Computed values

α-eucryptite (LiAlSiO4) by PBE0 -> volume per atom 11.2 Å³/atom [experimental value: volume 11.38 Å³/atom (diffraction)]
Mg3Pb in Pm-3m, #221 by r2SCAN meta-GGA -> volume per atom 23.2 Å³/atom
V2F5 in P-1, #2 by r2SCAN+U -> volume per atom 12.1 Å³/atom
Sm3B4N in R-3m by DFT (PBE) -> volume per atom 13.8 Å³/atom
Mg3As2Cl12 in P3, #143 by r2SCAN+rVV10 -> volume per atom 25.1 Å³/atom
Hg3Re2O8S2 in I213, #199 by HSE06 hybrid DFT -> volume per atom 21.5 Å³/atom
CaCo3O4 in Pmn21, #31 by r2SCAN+U -> volume per atom 13.1 Å³/atom
MnCrO4 in Cmcm, #63 by PBE+U -> volume per atom 13.6 Å³/atom [experimental value: volume 12.84 Å³/atom (298 K, diffraction)]
Ag2Mn3O8 in C2/m by r2SCAN+U -> volume per atom 11.4 Å³/atom
MgPH2Br in Pmmn, #59 by r2SCAN meta-GGA -> volume per atom 21.6 Å³/atom
Li4Ba3As4 in Immm, #71 by r2SCAN meta-GGA -> volume per atom 24.4 Å³/atom
LaOsBN in P4/nmm, #129 by DFT (PBE) -> volume per atom 14.2 Å³/atom
Li5BiS4 in R-3m, #166 by r2SCAN meta-GGA -> volume per atom 18.4 Å³/atom
Fe2O3 in R3m by r2SCAN+U -> volume per atom 10.7 Å³/atom [experimental value: Fe2O3 (R-3c): volume 10.06 Å³/atom (diffraction)]
K4Ru2TaNbO12 in P4/mmm, #123 by r2SCAN+rVV10 -> volume per atom 12.1 Å³/atom
ZrNi2P2 in I4/mmm, #139 by r2SCAN meta-GGA -> volume per atom 12.9 Å³/atom
Li8MgGe in P4/m, #83 by DFT (PBE) -> volume per atom 18.0 Å³/atom
YPO4 in P6422, #181 by r2SCAN meta-GGA -> volume per atom 14.2 Å³/atom [experimental value: YPO4 (I41/amd): volume 11.87 Å³/atom (diffraction)]
LaRh2Te2 in P4/nmm, #129 by r2SCAN meta-GGA -> volume per atom 22.3 Å³/atom
Ba3BiMnF5 in R-3m, #166 by r2SCAN+U -> volume per atom 23.0 Å³/atom
Dion–Jacobson layered perovskite CsLaNb2O7 by r2SCANh -> volume per atom 15.6 Å³/atom [experimental value: volume 15.49 Å³/atom (296 K, diffraction)]
LaCoO3 in Pm, #6 by HSE06 hybrid DFT -> volume per atom 13.8 Å³/atom [experimental value: LaCoO3 (Pm-3m): volume 11.15 Å³/atom (diffraction)]
η-AuSn4 in Ccce by r2SCAN meta-GGA -> volume per atom 25.5 Å³/atom [experimental value: AuSn4 (Aea2): volume 24.84 Å³/atom (diffraction)]
NiMn2TiO6 in R3, #146 by r2SCAN+U -> volume per atom 10.2 Å³/atom
LiPF6 in R-3, #148 by r2SCAN0 -> volume per atom 10.5 Å³/atom
YCl3 in Pnma, #62 by r2SCAN+rVV10 -> volume per atom 23.2 Å³/atom [experimental value: YCl3 (C2/m): volume 31.05 Å³/atom (diffraction)]
RbCuBr4 in P21/c, #14 by r2SCAN+rVV10 -> volume per atom 30.9 Å³/atom
Li4InF7 in F-43m, #216 by r2SCAN meta-GGA -> volume per atom 12.7 Å³/atom
InBr in Cmcm by DFT (PBE) -> volume per atom 34.2 Å³/atom [experimental value: volume 32.67 Å³/atom (diffraction)]
Na5InS4 in P-421c, #114 by r2SCAN meta-GGA -> volume per atom 24.9 Å³/atom
CrVO4-type VPO4 in Cmcm, #63 by r2SCAN+U -> volume per atom 10.8 Å³/atom [experimental value: volume 10.65 Å³/atom (diffraction)]
TlZrSe2 in P63/mmc, #194 by r2SCAN meta-GGA -> volume per atom 25.6 Å³/atom